* Sr-Pd-Al compound SrPdAl2 in P2_1/m, no. 11: PET-OMat-S (machine-learned potential) formation energy per atom -0.6 eV atom⁻¹
* MgLi2SiS4 in I-42m, no. 121: DFT (LDA) (remark: doubtful: it includes the strain energy of another functional's geometry) formation energy per atom -1.3 eV atom⁻¹
* SrMg3SnN4 (strontium magnesium tin nitride) in Cm, no. 8: LAK V/N 14 Å^3/atom
* C7H5Br2NO2 in P-1, no. 2, ε_[001] = +1.5%, uniaxial: rVV10 V/N 12 Å^3/atom [lab value: unstrained C7H5Br2NO2 (P-1): volume = 12.35 Å³/atom (293 K, diffraction)]
* C3I3N3 in R-3c, no. 167: DFT (LDA) calculated minimum direct band gap 2.243 eV
* SnC9Si2 in P-4m2, no. 115: DFT-r2SCAN density of electronic states g(E) within roughly 0.4 eV on either side of the Fermi level 0.041 states/eV per atom
* thortveitite-type indium disilicate: TPSS calculated electronic band gap 2.9 eV
* CrRu3Al2 in Cmmm: DFT (LDA) density of electronic states g(E) within roughly 0.2 eV on either side of the Fermi level 0.703 states/eV per atom, maximum atom-resolved spin moment 0.000 μ_B